First-principles data

Task: estimate the LDA result for HfCu2Al (No. 225) (in the unit cell of TiCu2Al).
Answer: electronic density of states near the Fermi level (within about 0.2 eV) 0.272 states/eV per atom, mean magnitude of the group velocity on the Fermi surface 8.055 10⁵ m/s, polycrystalline shear modulus in the Voigt-Reuss-Hill approximation 77.63 GPa, Young's modulus (Voigt–Reuss–Hill average) 209.9 GPa, C11 298.3 GPa and C12 205.9 GPa

Task: estimate the PBE result for face-centered cubic aluminum.
Answer: electronic density of states near the Fermi level (within about 0.2 eV) 0.394 states/eV per atom and mean magnitude of the group velocity on the Fermi surface 15.04 10⁵ m/s

Q: What does r2SCAN give for PtCu (No. 194)?
A: The electronic density of states near the Fermi level (within about 0.2 eV) is 1.165 states/eV per atom, the mean magnitude of the group velocity on the Fermi surface is 2.763 10⁵ m/s, the free-carrier plasma energy averaged over all directions is 5.342 eV, the bare in-plane plasma frequency ωp,ab is 5.010 eV, the Drude plasma energy ħω_p along the c axis is 5.951 eV and the mean ρ0 × λ over crystal directions is 7.684 10⁻¹⁶ Ω m².

Q: What does PBEsol give for TaWN (No. 129)?
A: The electronic density of states near the Fermi level (within about 0.2 eV) is 0.248 states/eV per atom, the polycrystalline shear modulus in the Voigt-Reuss-Hill approximation is 189.2 GPa, the Young's modulus (Voigt–Reuss–Hill average) is 479.8 GPa, the C11 is 610.8 GPa, the C12 is 233.0 GPa and the C13 is 209.9 GPa.

Task: estimate the PBEsol result for Mo3Ag (No. 123).
Answer: electronic density of states near the Fermi level (within about 0.2 eV) 0.789 states/eV per atom and mean magnitude of the group velocity on the Fermi surface 5.435 10⁵ m/s

Q: What does RPBE give for β-brass (CuZn) (4 GPa)?
A: The electronic density of states near the Fermi level (within about 0.2 eV) is 0.254 states/eV per atom, the mean magnitude of the group velocity on the Fermi surface is 13.42 10⁵ m/s, the free-carrier plasma energy averaged over all directions is 9.588 eV and the mean ρ0 × λ over crystal directions is 7.251 10⁻¹⁶ Ω m².

Task: estimate the PBE result for SrZn2Sb2 (No. 164) (biaxially strained by +4.5% in the (0001) plane) (remark: doubtful).
Answer: electronic density of states near the Fermi level (within about 0.2 eV) 0.088 states/eV per atom

Q: What does revPBE give for Pt2Si (diplatinum silicide) (No. 139) (ε_biax = +3% in the (001) plane, all other strains zero)?
A: The electronic density of states near the Fermi level (within about 0.2 eV) is 0.375 states/eV per atom, the mean magnitude of the group velocity on the Fermi surface is 7.611 10⁵ m/s, the strain energy per atom is 38.78 meV per atom and the average in-plane stress (tensile positive) is 11.96 GPa.

Q: What does LDA give for hcp zinc (No. 194) (10 GPa)?
A: The electronic density of states near the Fermi level (within about 0.2 eV) is 0.138 states/eV per atom.

Task: estimate the PBE result for D022 VAl3 (I4/mmm) (at 3 GPa) (remark: doubtful).
Answer: electronic density of states near the Fermi level (within about 0.2 eV) 0.193 states/eV per atom

Q: What does LDA give for IrCu2Al3 (No. 123)?
A: The electronic density of states near the Fermi level (within about 0.2 eV) is 0.333 states/eV per atom.

When Ti (P63/mmc) at ambient pressure is measured, the plasma energy is 2.52 eV (Drude fit by eye to infrared optical constants).
Task: estimate the RPBE result for α-titanium (9 GPa).
Answer: electronic density of states near the Fermi level (within about 0.2 eV) 1.033 states/eV per atom, mean magnitude of the group velocity on the Fermi surface 2.655 10⁵ m/s, free-carrier plasma energy averaged over all directions 3.964 eV, bare in-plane plasma frequency ωp,ab 3.913 eV, Drude plasma energy ħω_p along the c axis 4.064 eV and mean ρ0 × λ over crystal directions 11.34 10⁻¹⁶ Ω m²

Task: estimate the PBEsol result for WTiC (No. 160).
Answer: electronic density of states near the Fermi level (within about 0.2 eV) 0.686 states/eV per atom, mean magnitude of the group velocity on the Fermi surface 2.684 10⁵ m/s, free-carrier plasma energy averaged over all directions 3.228 eV, bare in-plane plasma frequency ωp,ab 3.134 eV, Drude plasma energy ħω_p along the c axis 3.407 eV and mean ρ0 × λ over crystal directions 13.19 10⁻¹⁶ Ω m²

Q: What does PBEsol give for Ti2InC MAX phase (10 GPa)?
A: The electronic density of states near the Fermi level (within about 0.2 eV) is 0.295 states/eV per atom.

When unstrained Li (Im-3m) is measured, the plasma energy is 6.4 eV (Drude fit to optical data) and the plasma energy is 6.4 eV (by fitting optical data).
Task: estimate the r2SCAN result for Li (Im-3m) (-4.5% biaxial strain in the (001) plane, other dimensions held).
Answer: electronic density of states near the Fermi level (within about 0.2 eV) 0.431 states/eV per atom, mean magnitude of the group velocity on the Fermi surface 9.199 10⁵ m/s, free-carrier plasma energy averaged over all directions 7.173 eV, bare in-plane plasma frequency ωp,ab 7.191 eV, Drude plasma energy ħω_p along the c axis 7.135 eV and mean ρ0 × λ over crystal directions 9.086 10⁻¹⁶ Ω m²

Q: What does revPBE give for MoSi2-type Ti2Pd (I4/mmm) (-1.5% biaxial strain in the (001) plane)?
A: The electronic density of states near the Fermi level (within about 0.2 eV) is 0.737 states/eV per atom, the mean magnitude of the group velocity on the Fermi surface is 3.637 10⁵ m/s, the strain energy per atom is 3.361 meV per atom and the average in-plane stress (tensile positive) is -1.931 GPa.